Computed values

La₅Sn₃ (space group P6₃/mcm) | r2SCAN+rVV10 | maximum magnetic moment on an individual atom: 0.32 μB | μ0M: 0.12 T | magnitude of the spin polarisation P at the Fermi energy: 59 % | energy of the lowest non-ferromagnetic order relative to the ferromagnetic state: 22 meV per magnetic atom
BiOsO₄ (space group P2/c) | DFT (r2SCAN) | maximum magnetic moment on an individual atom: 1.09 μB | μ0M: 0.00 T
LuMn₂Ge₂ (space group I4/mmm) | DFT (r2SCAN) | maximum magnetic moment on an individual atom: 3.43 μB | μ0M: 0.00 T | magnitude of the spin polarisation P at the Fermi energy: 0.0 % | energy of the lowest non-ferromagnetic order relative to the ferromagnetic state: -34 meV per magnetic atom; vs experiment: ordered moment 2.32 μB (polycrystal, for Mn, 2 K, neutron powder diffraction)
Fe₃F₁₀ (space group P-1) | DFT (PBE) | maximum magnetic moment on an individual atom: 3.81 μB | μ0M: 0.25 T | energy of the lowest non-ferromagnetic order relative to the ferromagnetic state: -179 meV per magnetic atom
Na₄MgCo₂O₇ (space group C2) | r2SCAN+U | maximum magnetic moment on an individual atom: 2.95 μB | μ0M: 0.00 T | energy of the lowest non-ferromagnetic order relative to the ferromagnetic state: -92 meV per magnetic atom
Rb₂CuCoF₆ (space group Cmmm) | r2SCAN+U | maximum magnetic moment on an individual atom: 2.60 μB | μ0M: 0.00 T | energy of the lowest non-ferromagnetic order relative to the ferromagnetic state: -17 meV per magnetic atom
Co₅Pt₁₃Sn₂ (space group Cmmm) | DFT (PBE) | maximum magnetic moment on an individual atom: 2.17 μB | μ0M: 0.27 T | magnitude of the spin polarisation P at the Fermi energy: 15 % | energy of the lowest non-ferromagnetic order relative to the ferromagnetic state: -7 meV per magnetic atom
Bi₂MnGaO₆ (space group Pc) | r2SCAN+U+rVV10 (remark: the magnetic order is undecided) | maximum magnetic moment on an individual atom: 3.31 μB | μ0M: 0.36 T | energy of the lowest non-ferromagnetic order relative to the ferromagnetic state: 0.0 meV per magnetic atom
Cu₂CdO₄ (space group Fd-3m) | DFT (r2SCAN) | maximum magnetic moment on an individual atom: 1.01 μB | μ0M: 0.59 T
Mo2FeB2 (space group P4/mbm) | DFT (PBE) | maximum magnetic moment on an individual atom: 1.86 μB | μ0M: 0.00 T | magnitude of the spin polarisation P at the Fermi energy: 0.0 % | energy of the lowest non-ferromagnetic order relative to the ferromagnetic state: -12 meV per magnetic atom
Na₂Mn₃O₇ (space group P-1) | r2SCAN+rVV10 | maximum magnetic moment on an individual atom: 2.41 μB | μ0M: 0.00 T | energy of the lowest non-ferromagnetic order relative to the ferromagnetic state: -13 meV per magnetic atom
K₂MgCrF₆ (space group Cmmm) | r2SCAN+U | maximum magnetic moment on an individual atom: 3.11 μB | μ0M: 0.00 T | energy of the lowest non-ferromagnetic order relative to the ferromagnetic state: -2 meV per magnetic atom